DFT results

SnS2 [Fd-3m] was studied in DD-r2SCANH with spin-orbit coupling, where its calculated band gap equals 2.4 eV. Measurements on SnS2 (P-3m1) find a band gap of 2.31 eV.
Within r2SCAN+rVV10, CuCd2AlSe4 [I-4] is found to have a calculated band gap of 0.9 eV.
monoclinic MgCd₂Te₃ [Cc] was studied in hybrid DFT (HSE06), where its calculated band gap equals 2.1 eV.
Within hybrid DFT (HSE06), Cu2MgSiSe4 [Pmn21] is found to have a calculated band gap of 2.1 eV.
Within hybrid DFT (HSE06), Mg2Cd2Te3Se [C2] is found to have a calculated band gap of 2.3 eV.
alpha-germanium monoselenide was studied in rev-vdW-DF2, where its calculated band gap equals 0.6 eV. In experiments on it, the band gap is 1.0 eV (single crystal, optical absorption).
rhombohedral NaYTe₂ [R3̄m] was studied in evGW0, where its calculated band gap equals 2.6 eV.
Within hybrid DFT (HSE06), Mg3SbN [Pm-3m] is found to have a calculated band gap of 1.4 eV. When Mg3SbN (Pm-3m) is measured, the smallest direct gap is 1.3 eV (film, 295 K, optical absorption onset).
Within r2SCAN+D4, orthorhombic boron nitride [Fmm2] is found to have a calculated band gap of 4.0 eV. Measurements on BN (hexagonal, P63/mmc) find a band gap of 5.95 eV (single crystal, direct, estimated from experiment).
hexagonal niobium(IV) telluride [P6₃/mmc] was studied in r2SCAN+rVV10, where its calculated band gap equals 0.0 eV. In experiments on NbTe2 (phase not stated), the band gap is 0 eV (metallic, no gap).
monoclinic Bi₂OS₂ [C2/m] was studied in hybrid DFT (HSE06), where its calculated band gap equals 2.1 eV. In experiments on Bi2OS2 (tetragonal layered, CeOBiS2 type, P4/nmm), the band gap is 0.99 eV (powder, diffuse reflectance).
triclinic GdNb₂O₆ [P1̄] was studied in hybrid DFT (HSE06), where its calculated band gap equals 1.4 eV.
monoclinic WO₂ClF [Cc] was studied in hybrid DFT (HSE06), where its calculated band gap equals 3.7 eV.
Within HSE06 with spin-orbit coupling, orthorhombic trizirconium tetranitride [Pnma] is found to have a calculated band gap of 2.0 eV. In the lab, it shows a band gap of 1.8 eV (optical absorption).
rhombohedral LuBi(BO₃)₂ [R3̄] was studied in hybrid DFT (HSE06), where its calculated band gap equals 5.3 eV.
monoclinic KAgBi₂O₄ [C2/m] was studied in hybrid DFT (HSE06), where its calculated band gap equals 2.9 eV.